DFT results

## rhombohedral InSe, point defect Pd_Se (site 1 of 2), 12.5% Pd doping
DD-r2SCANH results
calculated maximum gap around the Fermi energy: 0.805 eV
calculated HOMO-LUMO gap: 0.805 eV
experimental value: undoped InSe (γ, R3m): band gap 1.25 eV (single crystal, 298 K, PL peak energy, exfoliated multilayer flake about 20 nm thick, photoluminescence)

## HgZn₅Se₃Te₃ (No. 156), neutral point defect Se_Zn (site 3 of 5), 36 atoms/cell
BEEF-vdW results
calculated maximum gap around the Fermi energy: 0.350 eV
calculated HOMO-LUMO gap: 0.350 eV

## ordered Cd₀.₂₅Hg₀.₃₇₅Zn₀.₃₇₅S (No. 81), point defect Bi_Zn (site 1 of 2), substituted fraction x = 1/6
r²SCAN results
calculated maximum gap around the Fermi energy: 0.997 eV
calculated HOMO-LUMO gap: 0.000 eV

## TiSn₂S₆, isolated sheet
HSE06 results
calculated maximum gap around the Fermi energy: 1.459 eV
calculated HOMO-LUMO gap: 1.459 eV

## Ba4Bi2S (C2/m)
r²SCAN results
calculated maximum gap around the Fermi energy: 0.617 eV
calculated HOMO-LUMO gap: 0.617 eV

## coesite (SiO₂), point defect Zn_Si (site 1 of 2), substituted fraction x = 1/8
WC results
calculated maximum gap around the Fermi energy: 4.770 eV
calculated HOMO-LUMO gap: 0.000 eV
experimental value: undoped SiO2 (quartz, P3121): band gap 9.0 eV (approximate)

## 21R-SiC, point defect Cd_Si (site 3 of 7), 14.3% Cd doping
optB88-vdW results
calculated maximum gap around the Fermi energy: 0.456 eV
calculated HOMO-LUMO gap: 0.000 eV
experimental value: undoped SiC (21-layer polytype, R3m): band gap 2.85 eV (optical)

## Cs₄CdNi₃F₁₂ (No. 166)
HSEsol results
calculated maximum gap around the Fermi energy: 5.545 eV
calculated HOMO-LUMO gap: 5.545 eV
maximum local spin moment: 1.786 Bohr magnetons

## CdZn₆S₇ (No. 5), neutral point defect Cuᵢ, 28 atoms/cell
SG4 results
calculated maximum gap around the Fermi energy: 1.482 eV
calculated HOMO-LUMO gap: 0.000 eV

## ordered Cd₀.₄Zn₀.₆Se (No. 160), neutral point defect Vac_Se (site 4 of 5), 40 atoms/cell
HSE12 results
calculated maximum gap around the Fermi energy: 2.022 eV
calculated HOMO-LUMO gap: 2.022 eV

## AgC₄N₃ (No. 46)
DD-r2SCANH results
calculated maximum gap around the Fermi energy: 6.033 eV
calculated HOMO-LUMO gap: 6.033 eV

## tetragonal SiS2 (I-42d), Mn substituting for Si, 1 in 8
HSE06 results
remark: doubtful
calculated maximum gap around the Fermi energy: 1.587 eV

## Bi3InTe6 (Cmc21), Cd substituting for Bi (site 1 of 2), 1 in 12
HSE06 results
calculated maximum gap around the Fermi energy: 0.534 eV
calculated HOMO-LUMO gap: 0.000 eV

## Cu₂ZnSnSe₄ (No. 121), point defect Si_Cu, 25% Si doping
HSE06 results
calculated maximum gap around the Fermi energy: 0.864 eV
calculated HOMO-LUMO gap: 0.000 eV
experimental value: undoped Cu2ZnSnSe4 (kesterite, I-4): band gap 1.0 eV (approximate value)

## ordered Mg₀.₇₅Zn₀.₂₅O (No. 12), neutral point defect Vac_O (site 3 of 4), 32 atoms/cell
DD-r2SCANH results
calculated maximum gap around the Fermi energy: 3.222 eV
calculated HOMO-LUMO gap: 3.222 eV

## ordered Sn₀.₂Ge₀.₈S₀.₈Se₀.₂ (No. 8), neutral point defect Vac_S (site 4 of 4), 30 atoms/cell
HSE06 results
calculated maximum gap around the Fermi energy: 0.523 eV
calculated HOMO-LUMO gap: 0.523 eV

## alpha-cristobalite GeO₂, point defect Ga_Ge, substituted fraction x = 1/8
OFR2 results
calculated maximum gap around the Fermi energy: 3.352 eV
calculated HOMO-LUMO gap: 0.019 eV
experimental value: undoped GeO2 (rutile, P42/mnm): band gap 4.68 eV

## HgB₂SnO₆ (No. 148)
r²SCAN results
calculated maximum gap around the Fermi energy: 2.360 eV
calculated HOMO-LUMO gap: 2.360 eV

## zinc-blende ZnS (No. 216), point defect Re_Zn, 12.5% Re doping
WC results
calculated maximum gap around the Fermi energy: 1.181 eV
calculated HOMO-LUMO gap: 0.000 eV
experimental value: undoped ZnS (zincblende, F-43m): band gap 3.66 eV (300 K)

## BaAgAuS₂ (No. 12), point defect Pb_Au, substituted fraction x = 1/6
MS1 results
calculated maximum gap around the Fermi energy: 1.627 eV
calculated HOMO-LUMO gap: 0.000 eV

## ordered WS₁.₅Te₀.₅, isolated sheet
HSE06 results
calculated maximum gap around the Fermi energy: 2.076 eV
calculated HOMO-LUMO gap: 2.076 eV

## Zn₃STe₂ (No. 186), neutral point defect Vac_S, 36 atoms/cell
r²SCAN results
calculated maximum gap around the Fermi energy: 1.024 eV
calculated HOMO-LUMO gap: 1.024 eV

## ordered Hg₀.₃₇₅Zn₀.₆₂₅S₀.₇₅Se₀.₂₅ (No. 156)
HISS results
calculated maximum gap around the Fermi energy: 1.020 eV
calculated HOMO-LUMO gap: 1.020 eV

## YScO3 (Pnma), Fe substituting for Sc, 12.5% Fe
HSE06 results
remark: doubtful: two programs disagree under PBEsol
calculated maximum gap around the Fermi energy: 3.862 eV
calculated HOMO-LUMO gap: 3.862 eV
total magnetic moment per cell: 5 Bohr magnetons
maximum local spin moment: 4.173 Bohr magnetons
experimental value: YScO3 (amorphous): band gap 6.0 eV (film)

## trirutile ZnTa₂O₆, point defect Zr_Ta, substituted fraction x = 1/8
HSE06 results
calculated maximum gap around the Fermi energy: 4.396 eV
calculated HOMO-LUMO gap: 0.000 eV
experimental value: undoped ZnTa2O6 (Pbcn): band gap 4.36 eV

## tetragonal CaWO₄, point defect Bi_Ca, 25% Bi doping
r²SCAN results
calculated maximum gap around the Fermi energy: 3.700 eV
calculated HOMO-LUMO gap: 0.000 eV

## IrPS3Se (P-1), Sb substituting for Se, 1 in 6
r2SCAN+D3(BJ) results
calculated maximum gap around the Fermi energy: 1.163 eV
calculated HOMO-LUMO gap: 0.000 eV

## TaNO (No. 109), neutral point defect Vac_O, 30 atoms/cell
GW (G₀W₀@r2SCAN) results
calculated maximum gap around the Fermi energy: 1.484 eV
calculated HOMO-LUMO gap: 0.878 eV
experimental value: undoped TaNO (P21/c): band gap 2.5 eV (approximate value)

## Ga₆AlP₇ (No. 119), point defect In_Ga (site 1 of 3), 8.33% In doping
PBEsol results
calculated maximum gap around the Fermi energy: 1.368 eV
calculated HOMO-LUMO gap: 1.368 eV

## ordered Cd₀.₈Zn₀.₂Te (No. 8)
HSE06 results
calculated maximum gap around the Fermi energy: 1.595 eV
calculated HOMO-LUMO gap: 1.595 eV
experimental value: Cd0.8Zn0.2Te (alloy, F-43m): optical gap 1.57 eV (300 K, transmission cut-on energy, optical transmission)

## HfSTe (No. 11), point defect Br_S, substituted fraction x = 1/8
HSE06+D3(BJ) results
calculated maximum gap around the Fermi energy: 0.372 eV
calculated HOMO-LUMO gap: 0.000 eV

## B₄PAsSb₂ (No. 25), point defect N_As, substituted fraction x = 1/8
HSE06 results
calculated maximum gap around the Fermi energy: 0.842 eV
calculated HOMO-LUMO gap: 0.842 eV